DFT results

crystal	space group	system	theory	result	experiment
Ni2 Si1	Pmmn	-	r2SCAN	volume 10.8 Å³/atom	Ni2 Si1 (P63/mmc): volume 10.22 Å³/atom (diffraction)
Br2 K1 Rb1	R-3m	-	HSE06	theoretical smallest direct gap 5.430 eV	-
Al1 B1 P2	R3m	+2.4% shear strain between [1-100] and [0001]	r2SCAN	theoretical band gap 0.73 eV	-
FeAl	Imma	+3% biaxial strain in the (001) plane, other dimensions held	LDA	density of states within about 0.2 eV of the Fermi level 0.846 states/eV per atom; mean Fermi velocity 2.840 10⁵ m/s; spin polarisation near the Fermi level -47.25 %; largest spin moment on one atom 1.941 μB	unstrained FeAl (Pm-3m): ordered moment 0 μB (for Fe)